Q: What does r2SCAN+rVV10 give for MgZnSi2N4 (Pc)?
A: The density is 4.04 g/cm³, the energy above competing phases is -3 meV/atom and the cohesive energy is 5.26 eV/atom.

Task: estimate the HSE06+D3 result for GeSi11C12 (Pm).
Answer: net moment 0.00 μB per atom

Task: estimate the r2SCAN meta-GGA result for Hf2GaC (P6_3/mmc).
Answer: density 11.23 g/cm³, cohesive energy 6.64 eV/atom and states at Fermi level 0.252 per eV per atom

Q: What does r2SCAN with the RPA's correction give for v_Pd^{0} in B2 PdAl?
A: The energy of a vacancy of Pd with the RPA's correction is 1.66 eV.

Task: estimate the r2SCAN meta-GGA result for Bi4Nb10TcTeO36 (P-1).
Answer: volume 12.8 Å³ per atom

Task: estimate the r2SCAN+rVV10 result for WReON3H2 (Pm).
Answer: energy of formation -0.75 eV per atom

Q: What does r2SCAN meta-GGA give for AgBiOS (P4/nmm)?
A: The density is 8.48 g/cm³, the energy above competing phases is 11 meV/atom and the cohesive energy is 3.44 eV/atom.

Q: What does r2SCAN meta-GGA give for the MgTiO2 (10-10) surface (P6_3/mmc)?
A: The work function is 2.96 eV.

Q: What does r2SCAN meta-GGA give for Hf2C (P-3m1)?
A: The energy of formation is -0.73 eV per atom.

Q: What does an estimate of Ce³⁺'s light (r2SCAN+U ΔSCF and a learned potential's force constants) give for Ba2Hf3O8 (C2/m)?
A: The estimated Stokes shift of Ce³⁺ is 0.37 eV and the estimated width of each of Ce³⁺'s two emission bands at 300 K is 245 meV.

Q: What does r2SCAN meta-GGA give for Ac6AsS5 (P-3m1)?
A: The net moment is 0.00 μB per atom.

Task: estimate the r2SCAN+rVV10 result for Hg3As2Se6 (I-43m).
Answer: volume 30.1 Å³ per atom

Task: estimate the r2SCAN meta-GGA result for HfTaCo5Ni (Immm).
Answer: net moment 0.46 μB per atom

Q: What does r2SCAN meta-GGA give for Na3Cu4O8 (P-1)?
A: The volume is 11.8 Å³ per atom.

Q: What does the RPA on the volume (on r2SCAN's orbitals) give for ScCu (Cmcm)?
A: The volume by the RPA is 17.56 Å³ per atom.
As measured, ScCu (Pm-3m) has a volume of 17.26 Å³/atom (diffraction).

Task: estimate the r2SCAN meta-GGA result for MoPoO5 (P2_1/c).
Answer: calculated least direct gap 2.79 eV